First-principles data

compound & symmetry & case & method & remark & result & measured \\
\hline
hafnium tantalum carbide HfTaC2 & Pm, No. 6 & under +3% shear between [001] and [010] & r²SCAN & - & ⟨d_NN⟩ 2.236 Å; shortest bond length from Hf to its first coordination sphere 2.258 Å; d_max from Hf to its first coordination shell 2.336 Å & - \\
magnesium indium aluminum oxide MgInAlO4 & R3m, No. 160 & uniaxial strain ∥ [0001]: -1.2% & SevenNet-l3i5 (machine-learned potential) & - & strain energy per atom 0.977 meV/atom; axial stress under uniaxial loading (tensile positive) -2.241 GPa & - \\
cubic lanthanum aluminium oxide & Pm-3m, No. 221 & uniaxial strain ∥ [110]: +1.5% & PBE & - & atomic volume 11.2 A^3/atom & unstrained LaAlO3 (Pm-3m): volume 11.11 Å³/atom (diffraction) \\
WMoS2Se2 & P-6m2, No. 187 & (0001) biaxial strain, ε = -3% & GFN1-xTB (tight binding) & doubtful: it relaxed to a cell whose proportions differ from the given one's by over 8% & strain energy per atom 21.11 meV/atom; average of the two in-plane principal stresses (tension taken as positive) -6.550 GPa & - \\
CdFeO2 & P4/mmm & on the lattice of MgCdO2 & PBEsol & - & magnetic moment 1.01 μB/atom & - \\
Zn3As2S2Cl8 & C2/m, No. 12 & at 4 GPa & HSE06@PBE & - & theoretical band-gap energy 3.43 eV & - \\
Ca4Pd4NiAs5 & Cmcm & - & PBE & - & ΔE_f -0.86 eV per atom & - \\
BaSnF4 & P4/nmm & +3% uniaxial strain along [110], other dimensions held & HSE06@PBE & - & theoretical smallest valence-to-conduction band gap at the same k-point 4.366 eV & - \\
K2NaYF6 double perovskite & - & - & r²SCAN & - & conduction-band effective mass 0.56 mₑ & - \\
CdO (cadmium monoxide) & P63/mmc, No. 194 & - & PBE & - & theoretical band-gap energy 0.00 eV & CdO (phase not stated): band gap 0.84 eV (low-temperature data where available) \\
Ti2SiGe & Pmma & +4.5% biaxial strain in the (100) plane, other dimensions held & PBEsol & - & average DOS within approximately ±0.2 eV of the Fermi level 0.468 states/eV per atom; strain energy per atom 39.07 meV/atom; average of the two in-plane principal stresses (tension taken as positive) 8.325 GPa & - \\
silver copper selenide Ag2Cu3Se4 & P-43m, No. 215 & biaxially strained by +1.6% in the (001) plane, cell otherwise fixed & PBEsol & doubtful & average DOS within approximately ±0.2 eV of the Fermi level 0.762 states/eV per atom & - \\